Simulation summary

Crystal  Symmetry  System  Functional  Result  observed
Ba2SrH3O3Br3  R3  +1% uniaxial strain along [11-20]  r2SCAN meta-GGA  unit cell dimension c 15.33 Å; crystal density 4.250 g/cm^3; average nearest-neighbor distance 1.833 Å; shortest center-to-vertex distance in the O coordination polyhedron 0.967 Å; longest O bond length in the first coordination shell 0.967 Å; average transverse strain -0.394 %  -
NbF4  I4/mmm, no. 139  uniaxial strain ε = -2% along [100]  r2SCAN+rVV10  unit cell dimension c 7.796 Å; crystal density 4.429 g/cm^3; average nearest-neighbor distance 1.934 Å; shortest center-to-vertex distance in the F coordination polyhedron 1.880 Å; longest F bond length in the first coordination shell 2.037 Å; average transverse strain 0.094 %  unstrained NbF4 (SnF4 type, I4/mmm): c = 8.162 Å; unstrained NbF4 (tetragonal, I4/mmm): density = 4.01 g/cm³ (298 K)
NiZrO3  R-3, no. 148  biaxially strained by +0.5% in the (10-10) plane  HSE06 hybrid DFT  unit cell dimension c 14.02 Å; crystal density 5.742 g/cm^3; average nearest-neighbor distance 2.037 Å; shortest center-to-vertex distance in the O coordination polyhedron 2.019 Å; longest O bond length in the first coordination shell 2.201 Å; strain perpendicular to the (10-10) plane -0.445 %  -
ZrNiCuSi2  I-4m2, no. 119  uniaxial strain ε = +2.4% along [100]  r2SCAN meta-GGA  unit cell dimension c 9.837 Å; crystal density 6.392 g/cm^3; average nearest-neighbor distance 2.411 Å; shortest center-to-vertex distance in the Si coordination polyhedron 2.284 Å; longest Si bond length in the first coordination shell 2.311 Å; average transverse strain -0.649 %  -
KSr2O6I  R-3, no. 148  biaxially strained by +1.5% in the (11-20) plane  r2SCAN meta-GGA  unit cell dimension c 14.36 Å  -
Ba3SrTa2O9  P-3m1  -1.2% biaxial strain in the (10-10) plane  HSE06 hybrid DFT  unit cell dimension c 7.534 Å; crystal density 7.267 g/cm^3; average nearest-neighbor distance 2.168 Å; shortest center-to-vertex distance in the Sr coordination polyhedron 2.365 Å; longest Sr bond length in the first coordination shell 2.381 Å; strain perpendicular to the (10-10) plane 0.899 %  unstrained Ba3SrTa2O9 (P-3m1): a = 5.95, c = 7.47 Å (powder)
ZnSiSb2  I-42d  +1% biaxial strain in the (100) plane  HSE06 hybrid DFT  unit cell dimension c 12.06 Å; crystal density 5.016 g/cm^3; average nearest-neighbor distance 2.612 Å; shortest center-to-vertex distance in the Zn coordination polyhedron 2.654 Å; longest Zn bond length in the first coordination shell 2.656 Å; strain perpendicular to the (100) plane -0.897 %  -
CsKPdGe2  P-6m2  +2% biaxial strain in the (10-10) plane  HSE06 hybrid DFT  unit cell dimension c 7.073 Å; crystal density 3.151 g/cm^3; average nearest-neighbor distance 2.792 Å; shortest center-to-vertex distance in the Cs coordination polyhedron 3.461 Å; longest Cs bond length in the first coordination shell 3.500 Å; strain perpendicular to the (10-10) plane -1.358 %  -